Crystal  Symmetry  Case  lab value  Theory  Remark  Result
rock-salt PbSe  Fm-3m  -  volume = 28.71 Å³/atom (diffraction)  vdW-DF-cx  -  atomic volume 29.3 Å^3/atom
orthorhombic BaSrZr2O6  Amm2  (001) in-plane biaxial strain of -1.5%, no out-of-plane cell relaxation  -  MACE-MPA-0 (machine-learned potential)  -  ΔE vs. the undeformed cell 7.890 meV/atom; direction-averaged in-plane stress σ_ip (positive for tension) -5.770 GPa
tetragonal Ca2FeMoBi4  P-4m2  -  -  DFT (PBEsol)  -  computed E_g 0.00 eV
Ba2ZrHfO6  P4/mmm  started as P4/mmm  -  MACE-MPA-0 (machine-learned potential)  -  formation energy -3.45 eV per atom
rhombohedral KNbO3  -  uniaxial [11-20] strain of +2%  unstrained KNbO3 (P4mm): volume = 12.98 Å³/atom (diffraction)  DFT (PBEsol)  -  atomic volume 13.0 Å^3/atom
hexagonal ordered Hf0.5Zr0.5  P-6m2  -  -  vdW-DF-cx  -  D(E) averaged from about 0.2 eV below to about 0.2 eV above E_F 0.893 states/eV per atom; average v_F 3.337 10⁵ m/s
In4PAs2Sb  I-42m  -  -  DFT (PBE)  -  formation energy -0.21 eV per atom
trigonal IrCo2Si6  P-3m1  at 5 GPa  -  rev-vdW-DF2  -  D(E) averaged from about 0.2 eV below to about 0.2 eV above E_F 0.335 states/eV per atom
spinel NiFe2S4  -  -  -  DFT (PBEsol)  -  mass per unit volume 5.038 g/cm3; average nearest-neighbor distance 2.154 Å; unit-cell edge length a 9.234 Å; average Fe-site bond length (6 nearest neighbors) 2.241 Å
Mo2SeTe3  P3m1  -1% biaxial strain in the (0001) plane  -  HSE06 hybrid DFT  -  computed E_g 1.11 eV
tetragonal TaSbS5  I4mm  -  -  MACE-MPA-0 (machine-learned potential)  -  frequency of the lowest Γ-point optical mode (negative values denote imaginary frequencies) -75.02 cm^-1
ThRh3  Pm-3m  -  band gap = 0 eV (AuCu3 type, metallic, no gap)  AM05+SOC  -  computed E_g 0.00 eV
hexagonal BN  -  ε_biax = -2.4% in the (0001) plane  -  DFT-LDA  -  ΔE vs. the undeformed cell 38.59 meV/atom; direction-averaged in-plane stress σ_ip (positive for tension) -32.24 GPa
ZnHfO3  R3c  +1% biaxial strain in the (11-20) plane  -  DFT (PBE)  -  electron band mass 0.38 m_0
monoclinic Ta2Nb5N7  C2/m  -  -  MACE-MPA-0 (machine-learned potential)  -  atomic volume 11.2 Å^3/atom
monoclinic AuAg7InPb  Pm  -  -  vdW-DF-C09  -  D(E) averaged from about 0.2 eV below to about 0.2 eV above E_F 0.295 states/eV per atom
tetragonal Cs2PbHgBr6  P4/mmm  -  -  SevenNet-0 (machine-learned potential)  without LO-TO splitting  top zone-centre optical mode 134 cm^-1
hexagonal NbC  P63/mmc  -  -  PW91+SOC  -  D(E) averaged from about 0.2 eV below to about 0.2 eV above E_F 0.452 states/eV per atom
cubic Mg2TlAl  F-43m  -  -  PBEsol+D3  doubtful: it includes the strain energy of another functional's geometry  formation energy 0.06 eV per atom
cubic GaSe  Fm-3m  -  -  PBE+D3(BJ)  -  D(E) averaged from about 0.2 eV below to about 0.2 eV above E_F 0.405 states/eV per atom; average v_F 9.994 10⁵ m/s
tetragonal ordered Ge0.5Si0.5O2  I41md  uniaxial [110] strain of +1%  -  revPBE+D3(BJ)  -  harmonic average of the effective mass of holes over crystal directions 1.363 m_0
orthorhombic TiF2Cl2  Cmmm  ε_biax = +0.5% in the (010) plane  -  r2SCAN meta-GGA  doubtful  electron band mass 1.52 m_0
cubic WSi2  Fm-3m  -  -  r2SCAN meta-GGA  doubtful  average v_F 4.996 10⁵ m/s
Y3InGaN5  R3m  -  -  DFT-LDA  -  atomic volume 12.6 Å^3/atom